How well do first-principles methods describe LuCr6Ge6 (P6/mmm)?

### Lattice constant c
| source | value | notes |
|---|---|---|
| PBE | 8.293 Å | calculated |
| lab | 8.265 Å | single crystal, 295 K, single-crystal X-ray diffraction |

### Lattice constant a
| source | value | notes |
|---|---|---|
| PBE | 5.086 Å | calculated |
| lab | 5.151 Å | single crystal, 295 K, single-crystal X-ray diffraction |